Measurements on Pb2(CO3)Cl2 (P4/mbm) find a volume of 18.48 Å³/atom (diffraction). With r²SCAN+rVV10, we obtain for Pb₂(CO₃)Cl₂ in P4/mbm, #127 a volume of 18.2 Å³ per atom. Calculations on NbS in P-6m2, #187 with DFT-r2SCAN yield a ρ_ph(300 K) along the best-conducting direction (r2SCAN) of 12.99 μΩ cm, a ratio of the largest to the smallest principal resistivity calculated with r2SCAN of 1.81, an electron-phonon resistivity at 77 K in the Ziman approximation of 2.09 μΩ cm, a phonon-limited (1/ρ)(dρ/dT) at room temperature from r2SCAN of 0.39 % per K, a Drude relaxation time at room temperature (r2SCAN) of 7.1 fs and a r2SCAN plasma frequency of 6.09 eV. With vdW-DF-cx, for its lowest face, we obtain for SrCuO2 in Cmcm a surface energy γ of 0.80 J m⁻² and a surface IP of 4.01 eV. Calculations on Ti₅CoGa₄ in P4/mmm, #123 with DFT-r2SCAN yield a Fermi velocity (RMS average) of 3.37 10⁵ m/s and a maximum-to-minimum plasma frequency ratio of 1.79. Calculations on NaZr₂N₃ in P-3m1, #164 with DFT-r2SCAN yield an electronic dielectric constant of 7.31, a lowest Γ-point optical vibrational wavenumber of 94 cm-1, a highest Γ-point phonon frequency including LO–TO splitting of 682 cm-1 and a mean wavenumber of the polar vibrational modes of 259 cm-1. Calculations on CsTlO₂ in C2/c, #15 with DFT-r2SCAN yield a heat of formation of -1.03 eV/atom. Calculations on HBO₂ in Pmn2₁, #31 with DFT-HSE06 yield a calculated electronic band gap of 7.90 eV. Calculations on CaTiO₃ in R3c, #161 with DFT-r2SCAN yield a piezoelectric d coefficient for hydrostatic loading of 28.0 pC/N, a lowest principal piezoelectric d coefficient (E ∥ polar axis) of -1.3 pC/N, a maximum shear piezoelectric coefficient of 75.0 pC/N and a maximum thickness-shear mode (TSM) coupling k² of 36.3 %.